Computed values

[LDA] CaHfO2F2 (space group R3m), -2.4% uniaxial strain along [11-20]: atomic volume = 11.5 Å³ per atom
[PET-OMat-S (machine-learned potential)] cubic perovskite ZrBaO3, +1% uniaxial strain along [111]: atomic volume = 15.3 Å³ per atom [measured: unstrained ZrBaO3 (Pm-3m): volume 14.73 Å³/atom (diffraction)]
[LDA] CuBiSbCl (space group R3m), at 1 GPa: atomic volume = 27.4 Å³ per atom
[LDA] hexagonal Ge3Si (space group P-6m2): atomic volume = 21.2 Å³ per atom
[LDA] B2 FeCo, +1.6% uniaxial strain along [001]: atomic volume = 10.6 Å³ per atom [measured: unstrained FeCo (Pm-3m): volume 11.66 Å³/atom (diffraction)]
[MACE-MPA-0 (machine-learned potential)] Ga2NAs (space group Pmn21): atomic volume = 17.1 Å³ per atom
[PBE] tetragonal Ni3Co3Cu2 (space group P-4m2): atomic volume = 11.2 Å³ per atom
[PET-OMAD-S (machine-learned potential)] hexagonal NbTaP2 (space group P-6m2): atomic volume = 15.5 Å³ per atom
[PBE] LaSc2YO6 (space group R32): atomic volume = 13.2 Å³ per atom
[PET-MAD-S 1.6 (machine-learned potential)] tetragonal GeSiO4 (space group P-421m), +0.5% uniaxial strain along [001]: atomic volume = 8.6 Å³ per atom
[rev-vdW-DF2] alpha-SnO (space group P4/nmm): atomic volume = 17.9 Å³ per atom [measured: volume 17.46 Å³/atom (diffraction)]
[PBEsol] ZrRuGe2Si2 (space group C2), -1% uniaxial strain along [010]: atomic volume = 15.0 Å³ per atom
[MACE-MPA-0 (machine-learned potential)] SrAl2TiO6 (space group P4/mmm): atomic volume = 10.1 Å³ per atom
[MACE-MPA-0 (machine-learned potential)] orthorhombic NiHfSi2 (space group Pmn21): atomic volume = 14.0 Å³ per atom
[PET-OMat-S (machine-learned potential)] tetragonal Ga2Au (space group P4/mmm): atomic volume = 19.2 Å³ per atom [measured: Ga2Au (Fm-3m): volume 18.57 Å³/atom (diffraction)]
[PBE] cubic PbCsCl3: atomic volume = 37.4 Å³ per atom [measured: volume 35.22 Å³/atom (diffraction)]